Compound, Symmetry, System, Functional, Remark, Result, experiment
tetragonal Na3SbS4, "P-421c, no. 114", -, DFT-r2SCAN, -, volume 23 Å³ per atom, volume = 23.39 Å³/atom (diffraction)
NaTi5Se8, C2/m, "neutral Na interstitial, 28-atom cell", DFT (LDA), -, density of states within about 0.4 eV of the Fermi energy 0.708 states/eV per atom, -
Hf2PtSe3Te3, -, "Br on the Se site (BrSe) (site 2 of 3) in a sheet, 1/9 substitution", r2SCAN+rVV10+SOC, doubtful: it includes the strain energy of another functional's geometry, ΔE_sub -0.6 eV, -
TiMn2O6, "P-31m, no. 162", "(10-10) slab, 12.4 Å thick film", DFT-HSE06, not the ground state, calculated Eg 1.5 eV, -
ordered TiAuAl1.5Ga0.5, "Fmmm, no. 69", -, DFT-PBEsol, -, density of states within about 0.4 eV of the Fermi energy 0.483 states/eV per atom; formation energy referenced to the P4/mmm phases of TiAuAl2 and TiAuGa2 0.829 meV/atom, -
Au3ZnSn3, R-3, -, PET-OMAD-S (machine-learned potential), -, E_f -0.1 eV per atom, -
CaF2-type NiSi2, -, "(311) slab, 19.5 Å thick film", r2SCAN+rVV10, -, density of states within about 0.2 eV of the Fermi energy 0.229 states/eV per atom, -
ordered YTa0.5Nb0.5O4, "C2, no. 5", -, SevenNet-0 (machine-learned potential), -, VRH shear modulus G 58.62 GPa; VRH Young's modulus 154.0 GPa; highest Gamma-point phonon wavenumber of the calculated cell 777.8 1/cm; Poisson's ratio νH in the Hill approximation 0.314; longitudinal sound speed in the polycrystalline material 5.850 km s⁻¹; polycrystalline transverse sound velocity 3.048 km s⁻¹, -
In5N2AsSb2, "Cm, no. 8", "(010) slab, 6.0 Å thick film", N12, doubtful: it includes the strain energy of another functional's geometry, E_surf 0.4 J m⁻², -
Pb2CdI6, "P-31m, no. 162", "nanosheet, 1 monolayer", r2SCAN+D3(BJ), -, E_f -0.9 eV per atom, -
Sr2In2Bi2As, "C2/m, no. 12", "neutral As vacancy (VAs), 28-atom supercell, referenced to the pure elements", SCAN+rVV10, doubtful: it includes the strain energy of another functional's geometry, E_form 1.8 eV, -
Zr5Pb3, "P63/mcm, no. 193", "Hf on the Zr site (HfZr) (8-fold site), 1/20 substitution", PET-MAD-S 1.6 (machine-learned potential), -, ΔE_sub 0.4 eV, -
Ca2Rh4AlSi3, "C222, no. 21", "Sb on the Si site (SbSi) (4-fold site), 1/9 substitution", DFT-r2SCAN, -, density of states within about 0.4 eV of the Fermi energy 0.410 states/eV per atom, -
InGaBi2, I-42d, -, PET-MAD-S 1.6 (machine-learned potential), without LO-TO splitting, highest-frequency Γ mode without LO–TO splitting 176 1/cm, -
ordered ZnSe0.25Te0.75, "Cm, no. 8", -, DFT-PBEsol, -, direction-averaged hole mass mh (harmonic mean) 0.231 m0; VRH shear modulus G 24.29 GPa; VRH Young's modulus 63.18 GPa; Poisson's ratio νH in the Hill approximation 0.300; longitudinal sound speed in the polycrystalline material 3.879 km s⁻¹; polycrystalline transverse sound velocity 2.072 km s⁻¹, -
Ba2SrCaO4, P4/mmm, -, DFT-PBEsol, -, VRH shear modulus G 47.37 GPa; VRH Young's modulus 120.3 GPa; highest Gamma-point phonon wavenumber of the calculated cell 311.6 1/cm; Poisson's ratio νH in the Hill approximation 0.270; longitudinal sound speed in the polycrystalline material 5.327 km s⁻¹; polycrystalline transverse sound velocity 2.992 km s⁻¹, -